Crystal, Space group, Case, Method, Remark, Result, measured
Li2Mg(100) surface, "Cmcm, #63", 4.9 Å thick layer, BLYP, -, density of states within about 0.4 eV of the Fermi level 0.517 states/eV per atom, -
Ti3CN2, "Immm, #71", -, PBEsol, -, lattice constant a 2.993 Å; lattice constant b 4.229 Å; lattice constant c 9.000 Å, -
GaAl4N5, "C2/m, #12", "neutral N interstitial, relative to the pure elements, supercell of 30 atoms", MACE-MPA-0 (machine-learned potential), -, formation energy 4.1 eV, -
NaKCl2, P4/mmm, -, PBE, -, elastic constant C44 7.93 GPa; Poisson's ratio (Hill average) 0.264; longitudinal speed of sound in a polycrystal 4.202 km/s; transverse speed of sound in a polycrystal 2.380 km/s; elastic Debye temperature 258.0 K, -
GaAl2N3, P3m1, -, PBE+D3, -, calculated widest gap near the Fermi level 3.054 eV; calculated gap between filled and empty levels 3.054 eV, "GaAl2N3 (alloy, P63mc): band gap = 4.87 eV (film, optical transmittance and reflectance)"
nickel metaphosphate (NiP2O6), "P-31m, #162", "(11-20) surface, 6.7 Å thick layer", r2SCAN, not the ground state, ionization potential 7.8 eV, -
tetragonal tungsten trioxide(100) surface, "P4/ncc, #130", 5.3 Å thick layer, PBEsol, -, surface energy 0.9 J/m², -
Mg2Zn3S5, "R3m, #160", -, PBEsol, -, volume 20 Å³ per atom, -
CdZnCl4, "C2/m, #12", "isolated sheet, 1-layer slab", PBE+D3(BJ), -, electron affinity 3.7 eV, -
Mo2S2SeTe, "Pm, #6", "isolated sheet, number of layers: 2", PBE+D3(BJ), doubtful, ionization potential 4.3 eV, -
Fe3NiAs8, "P2/m, #10", -, AM05, -, net magnetic moment 0.1 μB per atom, -
Li4BaN2, I41/amd, -, HSEsol, -, calculated band gap 1.5 eV, -